{"formula": "TlTaS₃", "sg": "Pnma", "xc": "rev-vdW-DF2", "computed band gap [eV]": 0.55, "lab value": "optical gap = 0.78 eV (at an unstated temperature)"}
{"formula": "NbSTe", "sg": "R3m", "case": "2D sheet, 3-layer slab", "xc": "DFT-LDA", "computed band gap [eV]": 0.00}
{"formula": "ZrPtS₂Se₂", "sg": "Pm", "xc": "rev-vdW-DF2", "remark": "without LO-TO splitting", "highest phonon wavenumber at q = 0 (without LO–TO splitting) [1/cm]": 376}
{"formula": "In₃As₂Sb", "sg": "I-4m2", "xc": "PET-OMAD-S (machine-learned potential)", "formation energy [eV atom⁻¹]": -0.14}
{"formula": "Cs₂Tl₂Cl₃F₃", "sg": "R3m", "case": "neutral vacancy on the Cl sublattice, 30-atom host supercell", "xc": "HSEsol", "computed widest gap in the density of states around E_F [eV]": 1.589, "computed HOMO-LUMO energy gap ΔE_HL [eV]": 0.903, "total magnetization of the cell [μB]": 1, "max. atomic spin moment m_s [μB]": 0.176}
{"formula": "SnPtSe₄", "case": "neutral vacancy on the Pt sublattice in a sheet, in-plane strain ε_xx = ε_yy = -2%, 36 atoms per cell", "xc": "DFT-LDA", "electron work function [eV]": 5.66}
{"formula": "Cd2MgZnS3Te", "sg": "Pm", "xc": "GGA-PBEsol", "crystal density [g cm⁻³]": 4.486, "avg. NN distance r_NN [angstrom]": 2.439, "unit cell dimension a [angstrom]": 6.710, "unit-cell edge length b [angstrom]": 4.164, "cell length c [angstrom]": 7.133, "angle β between the conventional lattice vectors a and c [deg]": 90.76}
{"formula": "InGaSbBi", "sg": "R3m", "xc": "GGA-PBEsol", "min. optical phonon freq. at Γ (imag. as negative) [1/cm]": 29.95}
{"formula": "MgZn₂Te₃", "sg": "P-4m2", "case": "neutral vacancy on the Zn sublattice (site 2 of 2), 24-atom host supercell", "xc": "GGA-PBEsol", "remark": "doubtful", "total magnetization of the cell [μB]": 0.295, "max. atomic spin moment m_s [μB]": 0.048}
{"formula": "BaFe₂PAs (100)", "sg": "I4mm", "case": "3.8 Å slab", "xc": "GGA-PBEsol", "remark": "doubtful", "surface formation energy [J/m²]": 1.49}
{"formula": "2H-SnS2", "sg": "P-3m1", "xc": "PBE0@PBE", "computed minimum direct band gap [eV]": 3.281, "lab value": "smallest direct gap = 2.88 eV (CdI2 type, single crystal, forbidden direct transitions, optical absorption)"}
{"formula": "HfW2TiO8", "sg": "Cmmm", "case": "(010) surface, 10.3 Å film", "xc": "GGA-PBEsol", "density of states within about 0.2 eV of the Fermi energy [states/eV per atom]": 0.537}
{"formula": "GaAl₂PAs₂ (11-20)", "sg": "P3m1", "case": "7.9 Å slab", "xc": "r²SCAN", "computed band gap [eV]": 1.44}
{"formula": "Nb2W2S5Se3", "sg": "P3m1", "xc": "PBE+D3(BJ)", "formation energy [eV atom⁻¹]": -0.91}
{"formula": "O'3-sodium nickel oxide (100)", "case": "10.0 Å slab", "xc": "r²SCAN", "CBM depth below vacuum [eV]": 5.58}
{"formula": "1T-HfSe2", "sg": "P-3m1", "case": "sheet, 2 layers", "xc": "r2SCAN+D3(BJ)", "energy of cleavage [J/m²]": 0.35}
{"formula": "Mn2Fe3Ni7", "sg": "Fmmm", "case": "Ag substituting for Ni (next to 4 Fe, 4 Mn and 4 Ni), 7.14% Ag", "xc": "GGA-PBEsol", "density of states within about 0.4 eV of the Fermi energy [states/eV per atom]": 1.039, "DOS spin polarization near E_F [%]": -15.29, "total magnetization of the cell [μB]": 35.9, "max. atomic spin moment m_s [μB]": 2.851}
{"formula": "scheelite-type rubidium pertechnetate (001)", "sg": "I4₁/a", "case": "9.8 Å slab", "xc": "GGA-PBEsol", "surface formation energy [J/m²]": 0.13}
{"formula": "ZnSnPAs (010)", "sg": "Cc", "case": "4.1 Å slab", "xc": "GGA-PBE", "CBM depth below vacuum [eV]": 4.23}
{"formula": "ordered Sn₀.₁₂₅Ge₀.₆₂₅Si₀.₂₅", "sg": "P3m1", "xc": "vdW-DF-cx", "density of states within about 0.4 eV of the Fermi energy [states/eV per atom]": 0.076}
{"formula": "WMoSe₃Te", "sg": "P3m1", "case": "neutral vacancy on the Mo sublattice (next to 3 Se and 3 Te), 36-atom host supercell", "xc": "r2SCAN+D3(BJ)", "average outward breathing displacement of the defect's nearest neighbours [angstrom]": -0.029, "largest displacement of a host atom [angstrom]": 0.180}
{"formula": "InGaPSb", "sg": "Pmm2", "xc": "GGA-PBE", "remark": "doubtful: it includes the strain energy of another functional's geometry", "enthalpy of mixing ΔH_mix from the P-4m2 end members Ga₂PSb and In₂PSb [meV/atom]": 15.41}
{"formula": "rock-salt ZrN", "sg": "Fm-3m", "case": "(110) surface, 9.6 Å film", "xc": "GGA-PBEsol", "remark": "doubtful: it includes the strain energy of another functional's geometry", "surface formation energy [J/m²]": 2.84}
{"formula": "cadmium pyroarsenate (Cd₂As₂O₇)", "case": "slab model of the (110) surface, ~11 Å thick", "xc": "r²SCAN", "computed band gap [eV]": 2.57}
{"formula": "CoNi₃SiGe₃", "sg": "Pm", "case": "neutral Si on the Ni site (next to 2 Co, 4 Ge, 2 Ni and 2 Si), 32-atom simulation cell, with respect to the elemental phases", "xc": "r²SCAN", "E_form [eV]": 2.31}
{"formula": "Ga₃AsSb₂ (100)", "sg": "I-4m2", "case": "8.5 Å slab", "xc": "GGA-PBE", "remark": "doubtful: it includes the strain energy of another functional's geometry", "surface formation energy [J/m²]": 0.45}
{"formula": "SnSi₂N₄", "sg": "P2₁/m", "case": "Si-site B (site 2 of 2), site fraction 1/8", "xc": "HSEsol", "computed widest gap in the density of states around E_F [eV]": 2.600, "computed HOMO-LUMO energy gap ΔE_HL [eV]": 0.000, "total magnetization of the cell [μB]": 1, "max. atomic spin moment m_s [μB]": 0.319}
{"formula": "cobalt (Co)", "case": "slab model of the (001) surface, ~9 Å thick", "xc": "GGA-PBEsol", "electron work function [eV]": 4.78}
{"formula": "W2Mo", "case": "(001) film, about 14 Å thick, with Ta for the outermost W", "xc": "GGA-PBEsol", "electron work function [eV]": 4.18}
{"formula": "gallium phosphate (GaPO₄)", "sg": "I-4", "case": "(100) surface plane, 4.9 Å slab", "xc": "WC", "VBM depth below vacuum [eV]": 8.23}
{"formula": "Al₃InGa₂As₆", "sg": "P1", "xc": "r²SCAN", "average volume per atom [Å³ per atom]": 23.7}
{"formula": "SiMoN₂H₄", "sg": "Amm2", "case": "2D sheet, 2-layer slab", "xc": "rev-vdW-DF2", "CBM depth below vacuum [eV]": 4.75}